Computed values

[PET-OMAD-S (machine-learned potential)] Mg3CdS3Se (R3m): E_f = -1.2 eV atom⁻¹
[PET-MAD-S 1.6 (machine-learned potential)] WTa2Hf2C5 (Imm2): E_f = -0.7 eV atom⁻¹
[DFT-LDA] In2Ga3N2As3 (Imm2) (remark: doubtful: it includes the strain energy of another functional's geometry): E_f = -0.1 eV atom⁻¹
[rev-vdW-DF2] GeBiSbTe4 (R3m): E_f = -0.1 eV atom⁻¹
[DFT (PBEsol)] CoRuAl2 (P4/mmm): E_f = -0.6 eV atom⁻¹
[DFT-LDA] MgCd4ZnSe3S3 (Pm): E_f = -0.7 eV atom⁻¹
[DFT (PBE)] GeSi3 (Fmm2) (remark: doubtful: it includes the strain energy of another functional's geometry): E_f = 0.1 eV atom⁻¹
[WC] Zn4Se2STe (Pmm2) (remark: doubtful: it includes the strain energy of another functional's geometry): E_f = -0.6 eV atom⁻¹
[AM05] cubic ReK2Cl6 (remark: not the ground state; doubtful: it includes the strain energy of another functional's geometry): E_f = -1.2 eV atom⁻¹ [expt.: formation enthalpy = -1333 kJ/mol (solution thermochemistry)]
[DFT-LDA] SnGeSe4 (P2/m) (remark: doubtful: it includes the strain energy of another functional's geometry): E_f = -0.2 eV atom⁻¹
[DFT (r2SCAN)] NiCoWMn (Fmmm) (remark: doubtful: it includes the strain energy of another functional's geometry): E_f = 0.2 eV atom⁻¹
[optB88-vdW] ordered Hf0.25Ti0.75O2 (I-42m): E_f = -3.5 eV atom⁻¹
[DFT-LDA] BiSbSTe2 (R3m) (remark: doubtful: it includes the strain energy of another functional's geometry): E_f = -0.3 eV atom⁻¹
[DFT (PBEsol)] GaIn5Te6, isolated sheet: E_f = -0.3 eV atom⁻¹
[DFT (r2SCAN)] AgCuCs6O2 (P-6m2): E_f = -0.6 eV atom⁻¹
[WC] zinc-blende Si0.5Ge0.5 (F-43m): E_f = 0.0 eV atom⁻¹
[PET-OMat-S (machine-learned potential)] AlIn3P4 (P-43m): E_f = -0.3 eV atom⁻¹
[PBE+D3(BJ)] Sn2Cu2La (P4/nmm) (remark: doubtful: it includes the strain energy of another functional's geometry): E_f = -0.4 eV atom⁻¹
[r2SCAN+rVV10] Bi4Sb2STe8 (C2/m): E_f = -0.2 eV atom⁻¹
[SevenNet-l3i5+D3(BJ) (machine-learned potential)] BiSb3Se4Te2 (Pm): E_f = -0.2 eV atom⁻¹
[DFT (PBEsol)] IrMnGe2 (P6/mmm): E_f = -0.1 eV atom⁻¹
[DFT (PBE)] tetragonal WSi2 (I4/mmm): E_f = -0.3 eV atom⁻¹ [expt.: formation enthalpy = -91.8 kJ/mol, or -0.317 eV/atom]
[optB88-vdW] ordered W0.5Mo0.5Te2 (C2/m): E_f = -0.1 eV atom⁻¹
[DFT (PBEsol)] Na3AsSe3 (P213): E_f = -0.8 eV atom⁻¹